Cs₂TeO₄ (cesium tellurate) (I4/mmm) by PBEsol (remark: without LO-TO splitting) => highest optical phonon frequency at Γ 722 cm^-1
pyrite-type PbO2 (Pa-3) by MACE-MPA-0 (machine-learned potential) (remark: without LO-TO splitting) => highest optical phonon frequency at Γ 511 cm^-1; vs lab value: PbO2 (P42/mnm): highest zone-centre phonon = 653 cm⁻¹ (Raman)
chalcopyrite zinc germanium arsenide by PBEsol (remark: without LO-TO splitting) => highest optical phonon frequency at Γ 268 cm^-1; vs lab value: highest zone-centre phonon = 276 cm⁻¹ (room-temperature micro-Raman)
Y₂PtZn (P4/mmm) by PBEsol (remark: without LO-TO splitting) => highest optical phonon frequency at Γ 186 cm^-1
Mg₂CoSn (P6₃/mmc), +2% uniaxial deformation along [112̄0] by r2SCAN (remark: without LO-TO splitting) => highest optical phonon frequency at Γ 289 cm^-1
MoP₂ (molybdenum diphosphide) (C2/m), cell parameters taken from NbP₂ by PET-OMAD-S (machine-learned potential) (remark: without LO-TO splitting) => highest optical phonon frequency at Γ 373 cm^-1
C2BiO3 (C2/m), -2.4% biaxial strain in the (100) plane by HSE06+D3 (remark: without LO-TO splitting) => highest optical phonon frequency at Γ 1900 cm^-1
Ca6Se3O2 (C2/m) by r2SCAN (remark: without LO-TO splitting) => highest optical phonon frequency at Γ 310 cm^-1
La2NbAsO8 (I-4m2), +2% biaxial strain in the (100) plane by r2SCAN (remark: without LO-TO splitting) => highest optical phonon frequency at Γ 866 cm^-1
Y₂GeO₅ (yttrium oxyorthogermanate) (Cmc2₁), +1% (001) biaxial strain by r2SCAN (remark: without LO-TO splitting) => highest optical phonon frequency at Γ 827 cm^-1
stannite Cu₂HgGeS₄ by LDA (remark: without LO-TO splitting) => highest optical phonon frequency at Γ 375 cm^-1
Sr₂Se₃ (I4₁md) by r2SCAN (remark: without LO-TO splitting) => highest optical phonon frequency at Γ 261 cm^-1
ZnSc₃Ru₂ (P4/mmm) by PBEsol (remark: without LO-TO splitting) => highest optical phonon frequency at Γ 311 cm^-1
CdAt2 (R-3m), at 2 GPa by PET-MAD-S 1.6+D3(BJ) (machine-learned potential) (remark: without LO-TO splitting) => highest optical phonon frequency at Γ 133 cm^-1
HfPtSi (F-43m), at 7.5 GPa by r2SCAN (remark: without LO-TO splitting) => highest optical phonon frequency at Γ 282 cm^-1
TiGe₂C₃ (P6₃mc) by PBEsol (remark: without LO-TO splitting) => highest optical phonon frequency at Γ 755 cm^-1